Simulation summary

1. Hf3Ge2 (P4/mbm, no. 127), +4.5% [001]/[110] shear strain: HSE06 calculated band gap Eg 0.00 eV; vs experiment: unstrained Hf3Ge2 (P4/mbm): band gap = 0 eV (metallic, no gap)
2. HfFe5 (F-43m), -2% biaxial strain in the (001) plane: HSE06 calculated band gap Eg 0.00 eV
3. Cd3Zn8 (C2/m), on the lattice of Au3Zn8: HISS calculated band gap Eg 0.00 eV
4. Mn2Co4SiGe (P4/mmm): r2SCAN density of states within about 0.2 eV of the Fermi energy 0.291 states/eV per atom, spin polarization near EF 92.91 %, GH 117.4 GPa, E_VRH 299.9 GPa, C11 406.8 GPa, C12 94.74 GPa
5. Fe8Co4PbGe3 (P-43m, no. 215): PBEsol magnetization M 1.28 μ_B/atom
6. Ca2CuGa3Al4 (P-4m2, no. 115): HSE06 (remark: without LO-TO splitting) highest-frequency Γ mode without LO–TO splitting 341 1/cm
7. ZnZrPd2 (P63/mmc): r2SCAN bulk modulus B0 153 GPa
8. Y9Al3SO2 (P-3m1, no. 164), uniaxial strain ∥ [0001]: +0.75%: r2SCAN mean lateral strain ε_lat -0.209 %